DFT results

Crystal; Symmetry; System; Method; Result; measured
zircon-type scandium phosphate; -; +1% biaxial strain in the (001) plane; GGA-PBEsol; "a-axis lattice constant 6.651 Å; unit-cell edge length c 5.755 Å; crystal density 3.651 g cm⁻³; average nearest-neighbor distance ⟨dNN⟩ 1.652 Å; shortest P–neighbor distance in the first coordination shell 1.547 Å; longest P bond length in the first coordination shell 1.547 Å"; "unstrained ScPO4 (tetragonal, I41/amd): density = 3.7 g/cm³; unstrained ScPO4 (zircon, I41/amd): a = 6.574, c = 5.791 Å"
tantalum nitride; P-62m; -1.6% uniaxial strain along [0001]; GGA-PBEsol; "a-axis lattice constant 5.203 Å; unit-cell edge length c 2.851 Å; crystal density 14.53 g cm⁻³; average nearest-neighbor distance ⟨dNN⟩ 2.077 Å; shortest Ta–neighbor distance in the first coordination shell 2.043 Å; longest Ta bond length in the first coordination shell 2.145 Å"; "unstrained TaN (hexagonal, P-62m): density = 14.36 g/cm³ (theoretical (X-ray) density); unstrained TaN (ε, hexagonal, P-62m): a = 5.191, c = 2.906 Å"
ferroelectric lithium tantalate; R3c; +1.2% biaxial strain in the (11-20) plane; GGA-PBEsol; "a-axis lattice constant 5.182 Å; unit-cell edge length c 13.94 Å; crystal density 7.318 g cm⁻³; average nearest-neighbor distance ⟨dNN⟩ 1.947 Å; shortest Li–neighbor distance in the first coordination shell 2.046 Å; longest Li bond length in the first coordination shell 2.305 Å"; unstrained LiTaO3 (R3c): a = 5.148, c = 13.767 Å (single crystal, single-crystal XRD), density = 7.5 g/cm³ (single crystal)
SnCaCs2Br6; P4/mmm; at 2 GPa; GGA-PBE; "a-axis lattice constant 5.683 Å; unit-cell edge length c 11.36 Å; crystal density 4.090 g cm⁻³; average nearest-neighbor distance ⟨dNN⟩ 3.058 Å; shortest Sn–neighbor distance in the first coordination shell 2.842 Å; longest Sn bond length in the first coordination shell 2.890 Å"; -
NiCoRbF6; Imma; -; PBE+U; "a-axis lattice constant 7.277 Å; b 7.353 Å; unit-cell edge length c 10.26 Å"; -
Hg2Zn6S7Se; P3m1; -; GGA-PBE; "a-axis lattice constant 3.953 Å; unit-cell edge length c 26.16 Å; crystal density 5.145 g cm⁻³; average nearest-neighbor distance ⟨dNN⟩ 2.388 Å; shortest S–neighbor distance in the first coordination shell 2.344 Å; longest S bond length in the first coordination shell 2.554 Å"; -
CoFeB; Pbcm; -0.75% uniaxial strain along [001]; GGA-PBE; "a-axis lattice constant 5.037 Å; b 5.042 Å; unit-cell edge length c 4.173 Å; crystal density 7.870 g cm⁻³; average nearest-neighbor distance ⟨dNN⟩ 2.128 Å; shortest B–neighbor distance in the first coordination shell 2.086 Å"; -
Mn7MgO8; Cm; -; PBE+U; "a-axis lattice constant 11.72 Å; b 6.889 Å; unit-cell edge length c 5.433 Å; conventional-cell β 90.20 °"; -
SnAg2BaS4; I222; +0.5% biaxial strain in the (001) plane; r2SCAN meta-GGA; "a-axis lattice constant 6.883 Å; b 7.269 Å; unit-cell edge length c 8.153 Å; crystal density 4.885 g cm⁻³; average nearest-neighbor distance ⟨dNN⟩ 2.537 Å; shortest S–neighbor distance in the first coordination shell 2.408 Å"; "SnAg2BaS4 (I222): a = 6.885, b = 7.122, c = 8.136 Å (single crystal, single-crystal X-ray diffraction, on the paper's own axes); unstrained SnAg2BaS4 (orthorhombic, I222): density = 5.003 g/cm³ (single crystal, X-ray density)"
AgSbCl4; C2/m; +2% biaxial strain in the (100) plane; PBE+D3(BJ); "a-axis lattice constant 11.60 Å; b 4.022 Å; unit-cell edge length c 7.130 Å; crystal density 3.762 g cm⁻³; average nearest-neighbor distance ⟨dNN⟩ 2.679 Å; shortest Cl–neighbor distance in the first coordination shell 2.642 Å"; -
RuTaN2; P-6; at 6 GPa; GGA-PBE; "a-axis lattice constant 5.132 Å; unit-cell edge length c 5.737 Å; crystal density 11.80 g cm⁻³; average nearest-neighbor distance ⟨dNN⟩ 2.029 Å; shortest Ta–neighbor distance in the first coordination shell 2.134 Å; longest Ta bond length in the first coordination shell 2.159 Å"; -
BaPS3; P21/c; -; GGA-PBEsol; "a-axis lattice constant 6.652 Å; b 7.606 Å; unit-cell edge length c 11.79 Å; crystal density 3.519 g cm⁻³; average nearest-neighbor distance ⟨dNN⟩ 2.256 Å; conventional-cell β 123.2 °"; a = 6.746 Å (single crystal, 298 K, single-crystal XRD, on the paper's own axes)